| Formula | Space group | System | Theory | net magnetic moment μ [μB/atom] | experiment |
|---|---|---|---|---|---|
| monoclinic Ni₂Cl₃Br | C2/m | +3% (001) biaxial strain | LDA | 0.67 | - |
| NaGeVO5 | C2/c | - | r2SCAN | 0.00 | - |
| rhombohedral ZnMn₃O₄ | R3̄m | - | PBE | 1.77 | - |
| rhombohedral yttrium chromite | R3̄c | - | WC+U | 0.00 | - |
| NaFeO2 | P41212 | - | LDA | 0.00 | NaFeO2 (R-3m): saturation moment per atom = 1.25 μB (in a saturating field, pulsed-field magnetization to 25 T) |
| GaVCGe | P3m1 | - | PBE | 0.19 | - |
| orthorhombic Co₃La₂ | Cmce | uniaxial [100] strain of +3% | PBE | 0.37 | - |
| monoclinic V₃TiO₈ | P2/m | +0.5% (001) biaxial strain | LDA | 0.25 | - |